Computed values

We ran DFT (PBEsol) on SrCuO6I (space group P312) and found that its heat of formation is -1.1 eV atom⁻¹.
When MgPd2As (space group Fm-3m) is calculated with WC, the min. optical phonon freq. at Γ (imag. as negative) is 93.77 1/cm.
When ordered In0.2Al0.8As0.6P0.4 (space group Imm2) is calculated with r2SCAN meta-GGA, the density ρ is 3.700 g cm⁻³, the nearest-neighbor distance averaged over all atoms is 2.439 Å, the unit-cell parameter a is 4.012 Å, the cell parameter along the b axis is 4.012 Å, the unit-cell edge length c is 28.40 Å and the ⟨d⟩ from the P site to its 4 NNs is 2.401 Å.
We ran r²SCAN+rVV10 on CaAg2SiSTe3 (space group Cm) and found that its heat of formation is -0.6 eV atom⁻¹.
When AcZn2PN4 (space group I-42m) ((100) biaxial strain, ε = +2.25%) is calculated with r2SCAN meta-GGA, the min. optical phonon freq. at Γ (imag. as negative) is 138.6 1/cm, the average ε_∞ is 6.146 and the directionally averaged long-wavelength refractive index is 2.479.
When Ca2ZnSn (space group P4/mmm) is calculated with OFR2, the heat of formation is -0.5 eV atom⁻¹.
We ran r²SCAN+SOC on TaVMoRu (space group P4mm) (+1% biaxial strain in the (100) plane) and found that its DOS within ~0.2 eV of E_F is 0.386 states/eV per atom, its avg. Fermi velocity v_F is 3.795 10⁵ m/s, its elastic strain energy is 4.802 meV per atom and its average in-plane stress (σ_xx + σ_yy)/2 (tensile > 0) is 4.964 GPa.
When Si3GeO8 (space group P2) is calculated with RPA@r²SCAN, the heat of formation is -2.6 eV atom⁻¹.
When ordered Cd0.5Zn0.5Te (space group R3m) (+2.25% [1-100]/[0001] shear strain) is calculated with DFT-LDA, the elastic strain energy is 0.716 meV per atom and the shearing stress is 0.331 GPa.
When CaLuSe2 (space group R-3m) is calculated with SevenNet-l3i5 (machine-learned potential), the mean atomic volume is 24 Å³ per atom.
We ran r²SCAN+SOC on Mg3Pt2In (space group P4/mmm) and found that its mean atomic volume is 18 Å³ per atom.
We ran PET-OMat-S (machine-learned potential) on ZrPdP (space group P-62m) and found that its heat of formation is -1.1 eV atom⁻¹.
When HfMoGe (space group Pnma) ((100) biaxial strain, ε = +3%) is calculated with r2SCAN meta-GGA, the longest Mo bond length in the first coordination shell is 2.780 Å and the ε_⊥ (normal to the (100) plane) is -2.336 %.
Measurements on unstrained YC2 (I4/mmm) find a volume of 13.95 Å³/atom (diffraction). When tetragonal YC2 (space group I4/mmm) (+1% uniaxial strain along [110]) is calculated with DFT (PBEsol), the mean atomic volume is 14 Å³ per atom.
We ran DFT (PBEsol) on CuZn2GaTe4 (space group I-42m) (in the unit cell of CuCd2GaTe4) and found that its computed E_gap is 0.3 eV.
We ran r²SCAN+SOC on In2Al2N3As (space group Pm) and found that its DOS within ~0.4 eV of E_F is 0.116 states/eV per atom.
When Cu3InAl2 (space group P4/mmm) is calculated with r²SCAN+rVV10, the heat of formation is -0.1 eV atom⁻¹.
When Mg2BeSe3 (space group Cc) is calculated with DFT (PBEsol), the computed E_gap is 2.7 eV.
When Ta2Si (space group I4/mcm) (+1.2% biaxial strain in the (110) plane) is calculated with r²SCAN+rVV10, the DOS within ~0.2 eV of E_F is 0.504 states/eV per atom.
When CaZrO3 (space group R-3c) is calculated with DFT-LDA, the hole effective mass m_h* harmonically averaged over directions is 0.742 m_e.
When MoGeSi (space group Cmmm) is calculated with WC, the DOS within ~0.2 eV of E_F is 0.134 states/eV per atom.
We ran r2SCAN meta-GGA on Ag2Zn (space group I4/mmm) (+1.2% biaxial strain in the (100) plane) and found that its ε_⊥ (normal to the (100) plane) is -1.729 %.
When MoReS3Te (space group P3m1) is calculated with r²SCAN+D3(BJ), the heat of formation is -0.6 eV atom⁻¹.
We ran HSE06 hybrid DFT on ScMoN3 (space group Ama2) ((100) biaxial strain, ε = +1.5%) and found that its mean atomic volume is 13 Å³ per atom.
We ran HISS on YTiAl4 (space group F-43m) (remark: without LO-TO splitting) and found that its highest optical phonon frequency at Γ is 479 1/cm.
When Sr4PbS5 (space group I4/mmm) is calculated with r2SCAN meta-GGA, the min. optical phonon freq. at Γ (imag. as negative) is 10.99 1/cm, the average ε_∞ is 5.660 and the directionally averaged long-wavelength refractive index is 2.379.
We ran PET-OMat-S (machine-learned potential) on Mg6TiO8 (space group Fm-3m) and found that its min. optical phonon freq. at Γ (imag. as negative) is 181.5 1/cm, its κ_l,avg (300 K) is 10.18 W/m-K and its mean κ_lat of the monoisotopic crystal at T = 300 K is 10.34 W/m-K.
When ordered Hf1.5Zr0.5ZnIn (space group I4mm) is calculated with r2SCAN meta-GGA, the mean atomic volume is 20 Å³ per atom.
We ran DFT (PBEsol) on ordered Cd0.25Zn0.75S (space group Amm2) ((001) biaxial strain, ε = +1.6%) and found that its static k value is 10.
When W (space group Pm-3n) is calculated with TPSS (remark: doubtful), the DOS within ~0.2 eV of E_F is 0.306 states/eV per atom.
When Zr4Ta4Ag3Au (space group I4mm) is calculated with PET-OMAD-S (machine-learned potential), the K_0 is 134 GPa.
We ran DFT-LDA on CaAl2Ga2O7 (space group P-1) (remark: doubtful) and found that its hole effective mass m_h* harmonically averaged over directions is 1.671 m_e.